Calculated properties

r²SCAN run on CaCu₆As₄ [I4/mmm] finished: volume per atom = 16.2 Å³ per atom
r2SCAN+rVV10 run on K2Np2HfSe6 [C2/m] finished: volume per atom = 30.8 Å³ per atom
r²SCAN run on Cu₄AgAl₃ [Pmma] finished: volume per atom = 13.3 Å³ per atom
r²SCAN run on Ni15Cu4Zn [P4/mmm] finished: volume per atom = 10.8 Å³ per atom
r2SCAN+rVV10 run on Rb3Ta2BS11 [Cc] finished: volume per atom = 25.6 Å³ per atom
r²SCAN run on Nb₅Ga₂Ge [I4/mcm] finished: volume per atom = 16.8 Å³ per atom
r2SCAN+rVV10 run on La₃ZnO [Imma] finished: volume per atom = 24.9 Å³ per atom
r²SCAN run on SrPdAl₃ [I4mm] finished: volume per atom = 20.9 Å³ per atom
r2SCAN+U run on nickel(II) carbonate (NiCO₃) [Pna2₁] finished: volume per atom = 10.0 Å³ per atom; vs observed: NiCO3 (R-3c): volume = 9.05 Å³/atom (diffraction)
r²SCAN run on CaTiF6 [C2/m] finished: volume per atom = 17.0 Å³ per atom; vs observed: CaTiF6 (R-3m): volume = 16.99 Å³/atom (diffraction)
r²SCAN run on SrIrAl₂ [Cmcm] finished: volume per atom = 22.2 Å³ per atom
r²SCAN run on Cd2ZrF8 [I-42m] finished: volume per atom = 13.4 Å³ per atom
r2SCAN+rVV10 run on K4La3CeTe8 [R-3m] finished: volume per atom = 38.2 Å³ per atom
r²SCAN run on barium chromate (BaCrO₄) [P2₁/c] finished: volume per atom = 16.2 Å³ per atom; vs observed: BaCrO4 (Pnma): volume = 15.38 Å³/atom (diffraction)
r²SCAN run on LaPdAl₂ [Cmcm] finished: volume per atom = 21.9 Å³ per atom
r²SCAN run on CaHoCuS₃ [Cmcm] finished: volume per atom = 20.4 Å³ per atom
r2SCAN+rVV10 run on BaScBi3 [Pbcm] finished: volume per atom = 33.6 Å³ per atom
r²SCAN run on La₂RhPtGe₄ [Amm2] finished: volume per atom = 20.9 Å³ per atom
r2SCAN+rVV10 run on LiCuIn₂Te₄ [I4̄] finished: volume per atom = 31.1 Å³ per atom
r2SCAN+U+rVV10 run on AgFeBr4 [P-42c] finished: volume per atom = 31.3 Å³ per atom
r²SCAN run on CaLaPd₂P₂ [P3̄m1] finished: volume per atom = 20.4 Å³ per atom
r²SCAN run on FeNi₅Al₆ [Cmmm] finished: volume per atom = 11.8 Å³ per atom
r²SCAN run on Ba₂RhC₂ [P3̄m1] finished: volume per atom = 23.6 Å³ per atom
r²SCAN run on ScCoPdAl [F-43m] finished: volume per atom = 14.9 Å³ per atom
r2SCAN+rVV10 run on Na3Tl2InI6 [C2/m] finished: volume per atom = 37.2 Å³ per atom
r2SCAN+U run on LiScPuCl₆ [P3̄1c] finished: volume per atom = 25.4 Å³ per atom
r²SCAN run on CaMg₂Ni₂ [I4/mmm] finished: volume per atom = 18.9 Å³ per atom
r²SCAN run on phospham (PN₂H) [P2/c] finished: volume per atom = 9.3 Å³ per atom
r²SCAN run on V₁₂Al₃Ge [Pmmm] finished: volume per atom = 13.8 Å³ per atom
r²SCAN run on HfTiMoCu [P4mm] finished: volume per atom = 16.3 Å³ per atom
r²SCAN run on Na₅(CN₂)₃ [Im3̄m] finished: volume per atom = 13.1 Å³ per atom
r2SCAN+rVV10 run on C₁₄H₁₄O₄ [P1̄] finished: volume per atom = 8.6 Å³ per atom